First-principles data

HfF2I2 in Cmmm (-0.8% uniaxial strain along [100]) was studied in SevenNet-l3i5+D3(BJ) (machine-learned potential), where its mean atomic volume equals 30.9 Å³ per atom.
Within optB88-vdW, 1T-TiSe2 in P-3m1, #164 (pressure: 4.5 GPa) is found to have a mean atomic volume of 20.7 Å³ per atom. In experiments on TiSe2 (P-3m1) at ambient pressure, the volume is 21.60 Å³/atom (diffraction).
wurtzite MgTe was studied in PBEsol, where its mean atomic volume equals 33.4 Å³ per atom. Measurements on MgTe (P63mc) find a volume of 33.00 Å³/atom (diffraction).
BiAu5 in R32, #155 (uniaxial strain ∥ [1-100]: +0.8%) was studied in PET-MAD-S 1.6 (machine-learned potential) (remark: doubtful: it relaxed to a cell whose proportions differ from the given one's by over 8%), where its mean atomic volume equals 19.4 Å³ per atom.
Within PBE, Hf3La4O12 in R-3, #148 is found to have a mean atomic volume of 13.8 Å³ per atom.
Within r2SCAN, wurtzite GaP (pressure: 2 GPa) is found to have a mean atomic volume of 19.8 Å³ per atom. Experimentally, GaP (F-43m) at ambient pressure has a volume of 20.24 Å³/atom (diffraction).
Ti2CaSrO6 in Cmcm, #63 was studied in LAK, where its mean atomic volume equals 11.9 Å³ per atom.
Zn2CdO3 in I-4m2, #119 (biaxial ε∥ = -0.75%, (001) plane) was studied in PBEsol, where its mean atomic volume equals 13.1 Å³ per atom.